monoclinic La2Ni3Si2 (C2/m, no. 12) / PET-OMat-S (machine-learned potential) / average volume per atom 18 Å3/atom; vs experiment: La2Ni3Si2 (P21/c): volume = 18.65 Å³/atom (293 K, diffraction)